cubic Sc3PbB (space group #221) / DFT-PBEsol / volume: 19.9 Å³/atom [lab value: volume = 19.75 Å³/atom (diffraction)]
C6H8N8O8 (space group C2/m), at 6 GPa / DFT (LDA) / computed band gap: 0.76 eV